First-principles data

At the r2SCAN-L level, ZnPtO₃ in No. 65 shows an orientationally averaged effective hole mass (harmonic average) of 1.439 m_0 and a median photon energy hν for optical transitions of 4.742 eV.
At the PET-OMAD-S (machine-learned potential) level, Hg3STe2 in P3m1 shows a formation energy from the elements of -0.12 eV/atom.
According to DFT-PBEsol, Fe2O3 in Ia-3 (remark: doubtful) has a mean atomic volume of 9.8 Å³/atom. In experiments on Fe2O3 (R-3c), the volume is 10.06 Å³/atom (diffraction).
According to DFT-r2SCAN, Pb3ZrNb2O9 in Cm has a mean atomic volume of 13.8 Å³/atom.
According to r2SCAN+D3(BJ), C6H4Br2S in P21/c (remark: doubtful) has an electron effective mass m* of 3.65 m_0.
At the DFT-PBEsol level, Ba₄CoCuSi₆ in No. 42 shows an incompressibility of 60 GPa.
According to PET-OMat-S (machine-learned potential), DyRu2Pb2 in I4/mmm has a formation energy from the elements of 0.25 eV/atom.
According to PET-OMat-S (machine-learned potential), WNi₂Si₃ in No. 160 (remark: without LO-TO splitting) has an ω_max(Γ) of 377 cm^-1.
According to r2SCAN+rVV10, TaCo₂Al₅ in No. 139 has a formation energy from the elements of -0.43 eV/atom.
At the HSE06@PBE level, SnC in P3m1 shows a theoretical bandgap energy of 1.62 eV.
According to DFT-r2SCAN, Ca₂CdO₃ in No. 71 has a D_calc of 4.941 g/cm3, an average nearest-neighbor distance ⟨dNN⟩ of 2.373 Å, a lattice parameter a of 3.377 Å, a unit-cell edge length b of 4.768 Å, a length of lattice vector c of 10.04 Å and a ⟨dNN⟩ (Cd site, 6-fold coordination) of 2.386 Å.
At the MACE-MPA-0 (machine-learned potential) level, BaWPO₆ in No. 149 shows an incompressibility of 103 GPa.
According to WC, Ca₂CdTe₃ in No. 71 has a formation energy from the elements of -1.15 eV/atom.
According to DFT (LDA), C9Fe3O9Te2 in P-1 (at 1.5 GPa) has an electron effective mass m* of 3.55 m_0.
According to DFT-HSE06, In₂SSe₂ in No. 9 has a theoretical min. direct gap of 1.908 eV and an orientationally averaged effective hole mass (harmonic average) of 0.515 m_0.
According to HSE12, Rh6Zn3Al2Ga in Cmmm has an electronic density of states near the Fermi level (within about 0.4 eV) of 0.208 states/eV per atom.
According to DFT-r2SCAN, NbW₂Mo₈ in No. 12 (biaxial ε∥ = +2.4%, (001) plane) has a lattice parameter a of 13.38 Å, a unit-cell edge length b of 4.587 Å, a length of lattice vector c of 6.830 Å, a D_calc of 11.35 g/cm3, an average nearest-neighbor distance ⟨dNN⟩ of 2.677 Å and a shortest Nb nearest-neighbour distance of 2.697 Å.
According to r2SCAN-L, Ga5Al2Sb7 in I-4m2 has a theoretical min. direct gap of 0.613 eV.
According to rVV10, Te2AsPCl2 in Cm has a formation energy from the elements of -0.35 eV/atom.
At the DFT-HSE06 level, Cs2NaCoC6N6 in Fm-3m (+3.6% biaxial strain in the (001) plane, other dimensions held) shows a theoretical bandgap energy of 6.75 eV.
At the PET-MAD-S 1.6 (machine-learned potential) level, Co₃CuSe₄S₄ in No. 12 shows a mean atomic volume of 17.1 Å³/atom.
According to SevenNet-0 (machine-learned potential), Cu₂UF₆ in No. 150 has a mean atomic volume of 12.9 Å³/atom.
According to DD-RSH-CAM, SiO₂ in No. 14 has a theoretical min. direct gap of 11.03 eV. Experiment gives SiO2 (P42/mnm) an optical gap of 8.75 eV (single crystal, 290 K, optical absorption threshold).
According to PET-OMAD-S (machine-learned potential), ordered Ta₀.₅Nb₀.₅C in No. 187 has a formation energy from the elements of -0.59 eV/atom.